First-principles data

compound & symmetry & case & functional & remark & volume [Å³ per atom] & lab value \\
\hline
VPd3 & Pm-3m & spins parallel & DFT (PBEsol) & - & 14.1 & VPd3 (I4/mmm): volume = 14.34 Å³/atom (diffraction) \\
Fe7Ni2 & P-3m1 & - & SOGGA11 & - & 12.4 & - \\
C10H10Br6IN2P & C2/m & at 2 GPa & HSE06+D3 & - & 14.5 & - \\
BrI3La2O4Sb2 & I4mm & - & HSE06+D3 & - & 24.2 & - \\
C8H6BrN3O2 & P-1 & - & r2SCAN+rVV10 & doubtful: the cell isn't fully relaxed & 10.5 & volume = 11.27 Å³/atom (298 K, diffraction) \\
GeLa6S2Te3 & C2/m & -1.2% uniaxial strain along [010] & PET-OMat-S (machine-learned potential) & - & 30.4 & - \\
Ag5AuCu2 & Pmm2 & - & MACE-MPA-0 (machine-learned potential) & - & 16.5 & - \\
Ag2GdIn & Pm-3m & - & DFT (PBEsol) & - & 21.3 & Ag2GdIn (Fm-3m): volume = 21.12 Å³/atom (diffraction) \\
O6P4S & P2_1/c & at 3 GPa & PET-OMat-S+D3(BJ) (machine-learned potential) & - & 13.7 & - \\
AsB3P2 & Pmm2 & at 4 GPa & DFT (PBEsol) & - & 11.9 & - \\
Ba2CaS3 & P-3m1 & - & DFT-LDA & - & 27.8 & - \\
AsGa6P2Sb3 & P3m1 & +2% biaxial strain in the (0001) plane & HSE06 hybrid DFT & - & 25.6 & - \\